{"compound": "NiAgCu2", "space_group": "P4/mmm", "method": "LDA", "volume [Å³/atom]": 12.0}
{"compound": "half-Heusler yttrium platinum antimonide", "system": "at 1 gigapascals", "method": "WC", "computed smallest direct gap [eV]": 0.390, "measured": "YPtSb (F-43m) at ambient pressure: band gap = 0.16 eV (high-temperature resistivity)"}